## Zr3AlP (space group Cmcm)
PBEsol results
density of states within about 0.2 eV of the Fermi level: 0.762 states/eV per atom
shear modulus (Hill average): 38.12 GPa
Young's modulus (Hill average): 102.6 GPa
Poisson's ratio (Hill average): 0.346
longitudinal speed of sound in a polycrystal: 5.422 km/s
transverse speed of sound in a polycrystal: 2.631 km/s

## Mo₂ZrSe₅Te (space group P3m1, No. 156)
HSE06 results
density of states within about 0.2 eV of the Fermi level: 0.161 states/eV per atom

## Ag2MnI6 (space group Fm-3m)
PBEsol results
density of states within about 0.2 eV of the Fermi level: 0.400 states/eV per atom
spin polarisation near the Fermi level: 8.39 %
largest spin moment on one atom: 3.105 μB

## GeSiC3 (space group Imm2)
GFN1-xTB (tight binding) results
density of states within about 0.2 eV of the Fermi level: 0.066 states/eV per atom

## LaMn2In2B (space group P4/mmm), on the lattice of LaRu2In2B
r2SCAN results
density of states within about 0.2 eV of the Fermi level: 0.594 states/eV per atom
spin polarisation near the Fermi level: -1.88 %
largest spin moment on one atom: 3.245 μB

## Sn₂ZrS₃Te₃ (space group P3m1, No. 156), +0.8% uniaxial strain along [11-20]
r²SCAN+rVV10 results
density of states within about 0.2 eV of the Fermi level: 0.197 states/eV per atom
energy relative to the unstrained cell: 0.399 meV/atom
uniaxial stress, positive in tension: 0.606 GPa

## TiNb₄ (space group C2/m, No. 12)
r²SCAN+SOC results
density of states within about 0.2 eV of the Fermi level: 1.350 states/eV per atom

## WRu₂Ni₃Al₄ (space group P4mm, No. 99)
MVS results
density of states within about 0.2 eV of the Fermi level: 0.610 states/eV per atom

## V₃Nb₃Ge₂Si (space group P-62m, No. 189), at 20 GPa
r2SCAN results
density of states within about 0.2 eV of the Fermi level: 0.414 states/eV per atom
spin polarisation near the Fermi level: -34.94 %
largest spin moment on one atom: 1.228 μB

## Au2CuIn (space group I4/mmm)
optB86b-vdW results
density of states within about 0.2 eV of the Fermi level: 0.285 states/eV per atom
mean Fermi velocity: 13.06 10⁵ m/s

## double perovskite barium ferromolybdate
WC results
density of states within about 0.2 eV of the Fermi level: 0.189 states/eV per atom
spin polarisation near the Fermi level: -99.99 %
largest spin moment on one atom: 3.689 μB
expt.: ordered moment 4.1 μB (for Fe, 10 K, neutron powder diffraction)

## TiFe₄Ir (space group F-43m, No. 216), +2.4% uniaxial strain along [001], other dimensions held
PBEsol results
density of states within about 0.2 eV of the Fermi level: 1.223 states/eV per atom
spin polarisation near the Fermi level: -19.69 %
largest spin moment on one atom: 1.773 μB
magnetocrystalline anisotropy (positive for an easy axis): -0.043 meV/atom
magnetocrystalline anisotropy per volume (positive for an easy axis): -0.562 MJ/m³
orbital moment of the most magnetic element: 0.088 μB

## MgSnBi₂ (space group P4/mmm, No. 123), on the lattice of CdSnBi2
PBEsol results
remark: doubtful
density of states within about 0.2 eV of the Fermi level: 0.568 states/eV per atom
mean Fermi velocity: 7.722 10⁵ m/s

## Pb₂SnHgS₄ (space group P2/m, No. 10)
LDA results
density of states within about 0.2 eV of the Fermi level: 0.110 states/eV per atom

## ZrCr₂Ge₂ (space group I4/mmm, No. 139), at 7.5 GPa
optB86b-vdW results
density of states within about 0.2 eV of the Fermi level: 0.748 states/eV per atom
largest spin moment on one atom: 1.453 μB

## tetragonal triuranium silicide, +2.4% biaxial strain in the (100) plane
r²SCAN+rVV10 results
density of states within about 0.2 eV of the Fermi level: 1.918 states/eV per atom
energy relative to the unstrained cell: 21.37 meV/atom
mean in-plane stress, positive in tension: 7.226 GPa

## CaCd (space group Fd-3m, No. 227)
r2SCAN results
density of states within about 0.2 eV of the Fermi level: 0.140 states/eV per atom
energy relative to the Pnma structure: 75.95 meV/atom

## Mo₃Rh (space group Pm-3n, No. 223), +1.5% biaxial strain in the (110) plane
HSE06 results
density of states within about 0.2 eV of the Fermi level: 0.780 states/eV per atom

## MnPd2Ga (space group Fm-3m)
LDA results
density of states within about 0.2 eV of the Fermi level: 0.517 states/eV per atom
mean Fermi velocity: 5.602 10⁵ m/s
spin polarisation near the Fermi level: -23.77 %
largest spin moment on one atom: 3.529 μB

## B₅N₃As₂ (space group Cm, No. 8), -2% biaxial strain in the (001) plane
r2SCAN results
density of states within about 0.2 eV of the Fermi level: 0.029 states/eV per atom
energy relative to the unstrained cell: 12.26 meV/atom
mean in-plane stress, positive in tension: -11.05 GPa

## ScAg₅ (space group C2/m, No. 12)
r2SCAN results
density of states within about 0.2 eV of the Fermi level: 0.454 states/eV per atom
shear modulus (Hill average): 29.89 GPa
Young's modulus (Hill average): 81.36 GPa
Poisson's ratio (Hill average): 0.361
longitudinal speed of sound in a polycrystal: 3.896 km/s
transverse speed of sound in a polycrystal: 1.818 km/s

## Ni5Cu2Sn (space group I4/mmm)
optB88-vdW results
density of states within about 0.2 eV of the Fermi level: 0.902 states/eV per atom

## RhCu7 (space group P-6m2)
WC results
density of states within about 0.2 eV of the Fermi level: 0.411 states/eV per atom

## YPtAlGe (space group Cmcm)
r2SCAN results
density of states within about 0.2 eV of the Fermi level: 0.521 states/eV per atom

## Cr₄BC (space group I422, No. 97), +1.6% biaxial strain in the (001) plane
M11-L results
density of states within about 0.2 eV of the Fermi level: 0.754 states/eV per atom

## PtCo₂Pd (space group P3m1, No. 156), on the lattice of FeCo2Pd
rMS-RPBEl results
density of states within about 0.2 eV of the Fermi level: 0.719 states/eV per atom
mean Fermi velocity: 4.350 10⁵ m/s
spin polarisation near the Fermi level: -51.25 %
largest spin moment on one atom: 1.905 μB

## BaAg₂MnS₄ (space group I222, No. 23), +1.5% shear strain between [001] and [100]
PBEsol results
density of states within about 0.2 eV of the Fermi level: 0.372 states/eV per atom
spin polarisation near the Fermi level: 86.34 %
largest spin moment on one atom: 2.852 μB
energy relative to the unstrained cell: 0.145 meV/atom
shear stress: 0.144 GPa

## Ga₂B₂N₃As (space group P3m1, No. 156), at 6 GPa
LDA results
remark: doubtful: it relaxed to a cell whose proportions differ from the given one's by over 8%
density of states within about 0.2 eV of the Fermi level: 0.223 states/eV per atom

## MoPt₃ (space group R-3m, No. 166)
r2SCAN results
density of states within about 0.2 eV of the Fermi level: 0.812 states/eV per atom
mean Fermi velocity: 5.288 10⁵ m/s
shear modulus (Hill average): 82.94 GPa
Young's modulus (Hill average): 225.7 GPa
elastic constant C11: 407.4 GPa
elastic constant C12: 250.7 GPa

## Hf₃CoNi₂Si₃ (space group P3m1, No. 156), +3% uniaxial strain along [0001]
PBEsol results
density of states within about 0.2 eV of the Fermi level: 0.653 states/eV per atom
energy relative to the unstrained cell: 5.970 meV/atom
uniaxial stress, positive in tension: 3.772 GPa

## TiP-type HfAs, +3% biaxial strain in the (0001) plane, other dimensions held
LDA results
density of states within about 0.2 eV of the Fermi level: 0.308 states/eV per atom
energy relative to the unstrained cell: 29.20 meV/atom
mean in-plane stress, positive in tension: 8.051 GPa

## UPt₂Sn (space group P6₃/mmc, No. 194), +1.6% biaxial strain in the (0001) plane
PBEsol+SOC results
remark: doubtful
density of states within about 0.2 eV of the Fermi level: 1.756 states/eV per atom
largest spin moment on one atom: 0.363 μB
largest orbital moment on one atom, in size: 0.291 μB